DFT results

Task: estimate the DFT-PBEsol result for the (100) surface of Sc2AlN3 [Cmc21] (10.6 Å film).
Answer: theoretical energy band gap 0.92 eV

Q: What does SCAN give for O<sub>6</sub>RuSr<sub>2</sub>Ti [I4/m]?
A: The theoretical energy band gap is 0.00 eV.

As measured, Ag2S (α, monoclinic) has a band gap of 1.0 eV (298 K, approximate value).
Q: What does HSE06@PBE give for Ag<sub>2</sub>S [Cmcm]?
A: The theoretical energy band gap is 2.21 eV.

Experimentally, bulk PbS (galena, Fm-3m) has a band gap of 0.4 eV.
Task: estimate the DFT-PBE result for a (001)-oriented surface of galena (PbS) [Fm-3m] (11.8 Å thin film).
Answer: theoretical energy band gap 1.25 eV

Q: What does HSE06@PBE give for a 2D form of ordered Hf<sub>0.5</sub>Zr<sub>0.5</sub>O<sub>2</sub> [C2/m] (2-layer stack)?
A: The theoretical energy band gap is 6.30 eV.

Experimentally, bulk MgO (rocksalt, Fm-3m) has a band gap of 7.5 eV (direct).
Task: estimate the DFT-PBEsol result for a (110)-oriented surface of MgO (14.9 Å thin film).
Answer: theoretical energy band gap 2.19 eV

Q: What does DFT (r2SCAN) give for a (010)-oriented surface of Mo<sub>2</sub>W [Fmmm] (6.7 Å thin film)?
A: The theoretical energy band gap is 0.00 eV.

Q: What does HSE06@PBE give for CdCl<sub>6</sub>Ge [R3]?
A: The theoretical energy band gap is 3.70 eV.

Experimentally, Mg0.5Zn0.5O (alloy, P63mc) has a band gap of 4.5 eV (film).
Task: estimate the DFT-PBE result for a (10-10)-oriented surface of ordered Mg<sub>0.5</sub>Zn<sub>0.5</sub>O [R-3m] (3.5 Å thin film).
Answer: theoretical energy band gap 1.39 eV

Q: What does DFT (r2SCAN) give for Ga<sub>3</sub>O<sub>6</sub>Sc [R3]?
A: The theoretical energy band gap is 4.03 eV.

Experimentally, bulk B2Ru (orthorhombic layered, puckered boron honeycomb, Pmmn) has a band gap of 0 eV (metallic, no gap).
Q: What does DFT-PBEsol give for a (100)-oriented surface of orthorhombic B<sub>2</sub>Ru (7.1 Å thin film)?
A: The theoretical energy band gap is 0.00 eV.

Task: estimate the hybrid DFT (HSE06) result for the (11-20) surface of ScAlN2 [P3m1] (8.3 Å film).
Answer: theoretical energy band gap 3.14 eV

Task: estimate the DFT (r2SCAN) result for CoNiO<sub>6</sub>Ti<sub>2</sub> [R3].
Answer: theoretical energy band gap 0.00 eV

In experiments on bulk Cd (P63/mmc), the band gap is 0 eV (a metal, no gap).
Q: What does DFT-PBE give for a (10-11)-oriented surface of hexagonal close-packed Cd (11.9 Å thin film)?
A: The theoretical energy band gap is 0.00 eV.

Q: What does WC give for the (110) surface of AgPb [Pm-3m] (10.4 Å film)?
A: The theoretical energy band gap is 0.00 eV.

Q: What does HSE06+D3(BJ) give for a (11-20)-oriented surface of ordered Sr<sub>0.5</sub>Ca<sub>0.5</sub>O [P-6m2] (6.8 Å thin film)?
A: The theoretical energy band gap is 1.81 eV.

Task: estimate the DFT (r2SCAN) result for a thin (010)-oriented layer of SiTi (approximately 8 Å thick).
Answer: theoretical energy band gap 0.00 eV

Q: What does DFT (r2SCAN) give for CGeSn<sub>14</sub> [F-43m]?
A: The theoretical energy band gap is 0.00 eV.

Task: estimate the HSE06@PBE result for Br<sub>6</sub>CdGe [R3].
Answer: theoretical energy band gap 2.39 eV

Task: estimate the HSE06@PBE result for BeMgO<sub>2</sub> [P3m1].
Answer: theoretical energy band gap 6.29 eV

Q: What does DFT-PBEsol give for GeSi<sub>3</sub>TiV [C2]?
A: The theoretical energy band gap is 0.00 eV.

Q: What does DFT-PBE give for the (10-10) surface of TiCoSi [P-62m] (20.6 Å film)?
A: The theoretical energy band gap is 0.00 eV.

Q: What does PBE+D3 give for the (11-20) surface of Mg5S4Se [R3m] (8.1 Å film)?
A: The theoretical energy band gap is 3.21 eV.

Q: What does HSE06@PBE give for Al<sub>2</sub>CO [P-6m2]?
A: The theoretical energy band gap is 3.03 eV.